r2SCAN meta-GGA run on Li2CaCoF7 (space group Ima2, #46) finished: magnetic moment = 0.00 μB per atom
PET-OMAD-S+D3(BJ) (machine-learned potential) run on Ga2TeSe (space group R3m) finished: lowest optical phonon at the zone centre (negative if imaginary) = 49.68 cm⁻¹
DFT (PBE) run on SnGeO4 (space group Cmmm, #65), -2% (001) biaxial strain finished: energy relative to the unstrained cell = 9.150 meV/atom, mean in-plane stress, positive in tension = -6.459 GPa
r2SCAN meta-GGA run on Zn4Te3S (space group Cm, #8) finished: mean distance from the Zn site to its 4 nearest neighbours = 2.576 Å
DFT (PBEsol) run on CdHg4ZnSe6 (space group Cm, #8) finished: bulk modulus = 53 GPa
SevenNet-0 (machine-learned potential) run on Cd6S4SeTe (space group P3m1, #156) finished: formation energy = -0.59 eV per atom
revTPSS run on InVSi2S2 (space group P4mm) finished: calculated band gap = 0.00 eV
PW91 run on Ca3PbS (space group Pm-3m, #221), pressurized to 1 GPa (remark: doubtful: differences from other cells or methods may come from unequal k-meshes, smearings or other settings) finished: shear modulus (Hill average) = 28.45 GPa, Young's modulus (Hill average) = 69.50 GPa, elastic constant C11 = 101.4 GPa, elastic constant C12 = 11.69 GPa, elastic constant C44 = 20.80 GPa, Poisson's ratio (Hill average) = 0.222
DFT (PBEsol) run on WMoAl10 (space group P312), +1% uniaxial strain along [11-20] finished: volume = 15.3 Å³ per atom
DFT-LDA run on Pb (space group Fm-3m) finished: bulk modulus = 48 GPa; vs experiment: bulk modulus 46 GPa (fcc, 298 K)
GW (G0W0 from PBE) run on MoSSe (space group P-3m1) finished: calculated smallest direct gap = 2.018 eV
DFT (PBEsol) run on NiAs-type MgTe (space group P63/mmc) finished: calculated smallest direct gap = 1.950 eV; vs experiment: MgTe (F-43m): band gap 3.6 eV
RPBE+D3 run on S (space group P3121, #152) (remark: doubtful: it relaxed to a cell whose proportions differ from the given one's by over 8%) finished: elastic constant C33 = 112.8 GPa, elastic constant C44 = 6.73 GPa, Poisson's ratio (Hill average) = 0.251, longitudinal speed of sound in a polycrystal = 3.465 km/s, transverse speed of sound in a polycrystal = 1.999 km/s, elastic Debye temperature = 220.7 K; vs experiment: S (Fddd): Debye temperature 180 K (calorimetric, from specific heat between half and 1.5 times theta); S (amorphous, glassy): Poisson's ratio 0.379 (273 K)
DFT (PBE) run on LaNbO4 (space group I41/a, #88) finished: density = 5.686 g/cm³, mean distance to the nearest neighbour = 1.982 Å, lattice constant a = 5.429 Å, lattice constant c = 11.72 Å, mean distance from the La site to its 8 nearest neighbours = 2.522 Å; vs experiment: LaNbO4 (monoclinic, C2/c): density 5.906 g/cm³ (powder, X-ray density, XRD unit cell)
r²SCAN+rVV10 run on Cu2GaAlO4 (space group P-3m1, #164) finished: volume = 10.3 Å³ per atom
DFT (PBE) run on HfZrO4 (space group Pmmn, #59), +0.8% (001) biaxial strain finished: longest distance from Hf to its first shell of neighbours = 2.075 Å, strain normal to the (001) plane = -0.315 %
DFT (PBEsol) run on L12 Fe3Ga (space group Pm-3m), +3% uniaxial strain along [001], other dimensions held finished: magnetic moment = 1.76 μB per atom
DFT (PBEsol) run on 2H-SiC (space group P63mc, #186), wurtzite input cell finished: density = 3.214 g/cm³, mean distance to the nearest neighbour = 1.884 Å, lattice constant a = 3.078 Å, lattice constant c = 5.051 Å, shortest distance from Si to another atom = 1.884 Å; vs experiment: density 3.2 g/cm³ (2H wurtzite, single crystal, X-ray density, X-ray diffraction), a = 3.08, c = 5.05 Å (2H (wurtzite))
PBE+D3(BJ) run on β-TiCl3 (space group P63/mcm, #193) finished: magnetic moment = 0.04 μB per atom
HSE03 run on WZ InAs finished: calculated smallest direct gap = 0.272 eV; vs experiment: InAs (wurtzite, P63mc): band gap 0.48 eV (nanostructure, 10 K, polarized photocurrent spectroscopy)
PBE+U run on KMnTiO4 (space group Pmc21, #26) finished: lattice constant a = 2.947 Å, lattice constant b = 11.34 Å, lattice constant c = 10.61 Å
DFT-LDA run on BaMnPd2 (space group P4/mmm, #123) finished: magnetic moment = 1.11 μB per atom
rev-vdW-DF2 run on GaB5N3P3 (space group P3m1, #156), pressurized to 4.5 GPa finished: volume = 9.5 Å³ per atom
PET-OMAD-S (machine-learned potential) run on Ga4PSb3 (space group Pmm2, #25) finished: volume = 26.1 Å³ per atom